- alpha-molybdenum monoboride, uniaxially strained by +2% along [110]: rev-vdW-DF2 theoretical energy band gap 0.0 eV; vs expt.: unstrained MoB (α, I41/amd): band gap 0 eV (metallic, no gap)
- Sc2GaAlO6 (space group R3): MACE-MPA-0 (machine-learned potential) isotropic shear modulus μ (Hill approximation) 84.43 GPa, polycrystalline Young's modulus (Hill) 220.1 GPa, stiffness matrix element C11 322.0 GPa, stiffness matrix element C12 149.7 GPa, stiffness matrix element C13 110.4 GPa, stiffness matrix element C33 300.6 GPa
- BiNiO3 (space group R3c): GGA-PBEsol volume per atom 11 A^3/atom
- Sr2Y2CP2 (space group P-6m2): r²SCAN electronic density of states near the Fermi level (within about 0.2 eV) 0.127 states/eV per atom
- eta-Cu2In, pressure: 2.5 GPa: r²SCAN electronic density of states near the Fermi level (within about 0.2 eV) 0.182 states/eV per atom
- VTeClBr (space group Imm2): PBE+D3(BJ) volume per atom 25 A^3/atom
- SbVC2, atomically thin sheet: HSEsol (remark: doubtful) electron affinity χ 5.5 eV
- rhombohedral ZnGeN2 (zinc germanium nitride) (space group #160), pressure: 15 GPa: PET-MAD-S 1.6 (machine-learned potential) volume per atom 11 A^3/atom; vs expt.: ZnGeN2 (Pna21) at ambient pressure: volume 11.40 Å³/atom (diffraction)